{"compound": "NbAl3", "space_group": "P4/mmm", "method": "PBEsol", "D(E) averaged from about 0.2 eV below to about 0.2 eV above EF [states/eV per atom]": 0.443, "average vF [10⁵ m/s]": 5.713, "G_Hill [GPa]": 37.75, "E_Hill [GPa]": 101.7, "elastic modulus C11 [GPa]": 240.6, "elastic modulus C12 [GPa]": 61.78}
{"compound": "NbFe2In", "space_group": "Fm-3m", "system": "+1% biaxial strain in the (110) plane", "method": "revTPSS", "D(E) averaged from about 0.2 eV below to about 0.2 eV above EF [states/eV per atom]": 0.245, "average vF [10⁵ m/s]": 1.396, "E_strain [meV atom⁻¹]": 3.120, "average in-plane normal stress (+ tensile, − compressive) [GPa]": 3.896}
{"compound": "HfMo₂VC₄", "space_group": "I4/mmm", "method": "PBEsol", "D(E) averaged from about 0.2 eV below to about 0.2 eV above EF [states/eV per atom]": 0.516, "G_Hill [GPa]": 192.3, "E_Hill [GPa]": 480.3, "elastic modulus C11 [GPa]": 666.4, "elastic modulus C12 [GPa]": 136.8, "elastic modulus C13 [GPa]": 140.0}
{"compound": "Sc₃Ru₂Cu", "space_group": "P4/mmm", "method": "LDA", "D(E) averaged from about 0.2 eV below to about 0.2 eV above EF [states/eV per atom]": 0.607}
{"compound": "Hf₂N", "space_group": "R-3m", "method": "PBEsol", "D(E) averaged from about 0.2 eV below to about 0.2 eV above EF [states/eV per atom]": 0.701, "average vF [10⁵ m/s]": 3.935, "ħω_p (directional average) [eV]": 4.831, "bare c-axis plasma frequency ωp,c [eV]": 5.220, "bulk resistivity × MFP, directional mean [10⁻¹⁶ Ω m²]": 9.927, "ρλ figure of merit for basal-plane transport [10⁻¹⁶ Ω m²]": 11.38}
{"compound": "PtSeTe", "space_group": "P-3m1", "method": "r2SCAN+D3(BJ)", "D(E) averaged from about 0.2 eV below to about 0.2 eV above EF [states/eV per atom]": 0.356}
{"compound": "Ag₂GaSn", "space_group": "P4/mmm", "method": "PBEsol", "D(E) averaged from about 0.2 eV below to about 0.2 eV above EF [states/eV per atom]": 0.314, "average vF [10⁵ m/s]": 11.94, "elastic modulus C11 [GPa]": 102.7, "elastic modulus C12 [GPa]": 67.30, "elastic modulus C13 [GPa]": 71.02, "elastic modulus C33 [GPa]": 118.2}
{"compound": "SrLaRu₂Ge₂", "space_group": "P4mm", "method": "HSE06", "D(E) averaged from about 0.2 eV below to about 0.2 eV above EF [states/eV per atom]": 0.616}
{"compound": "TaPt₂SSe₅", "space_group": "P3m1", "system": "-0.8% biaxial strain in the (0001) plane", "method": "HSE12+SOC", "D(E) averaged from about 0.2 eV below to about 0.2 eV above EF [states/eV per atom]": 0.184}
{"compound": "LiCu₃", "space_group": "Pm-3m", "method": "HSE06", "D(E) averaged from about 0.2 eV below to about 0.2 eV above EF [states/eV per atom]": 0.294}
{"compound": "La2Ga3C", "space_group": "Imm2", "method": "MS0", "D(E) averaged from about 0.2 eV below to about 0.2 eV above EF [states/eV per atom]": 0.446}
{"compound": "ordered Zr₀.₂₅Ti₀.₇₅Si", "space_group": "Cm", "system": "-1% uniaxial strain along [100]", "method": "r2SCAN+D3(BJ)", "D(E) averaged from about 0.2 eV below to about 0.2 eV above EF [states/eV per atom]": 0.362, "E_strain [meV atom⁻¹]": 0.884, "uniaxial normal stress (compression negative) [GPa]": -1.771}
{"compound": "ScZrF₆", "space_group": "Fm-3m", "method": "r2SCAN", "D(E) averaged from about 0.2 eV below to about 0.2 eV above EF [states/eV per atom]": 0.616}
{"compound": "MgYCo4", "space_group": "F-43m", "method": "r2SCAN", "D(E) averaged from about 0.2 eV below to about 0.2 eV above EF [states/eV per atom]": 1.049, "spin polarisation of the electronic states near the Fermi level [%]": -62.61, "elastic modulus C11 [GPa]": 75.88, "elastic modulus C12 [GPa]": 143.0, "elastic modulus C44 [GPa]": -10.56, "maximum local spin moment [μB]": 1.700, "experiment": "ordered moment = 1 μB (for Co, spontaneous magnetization per Co atom)"}
{"compound": "Ni4InSb", "space_group": "C2/m", "method": "r2SCAN", "D(E) averaged from about 0.2 eV below to about 0.2 eV above EF [states/eV per atom]": 0.606}
{"compound": "Au", "space_group": "Fm-3m", "method": "HSE06", "D(E) averaged from about 0.2 eV below to about 0.2 eV above EF [states/eV per atom]": 0.234, "average vF [10⁵ m/s]": 16.38}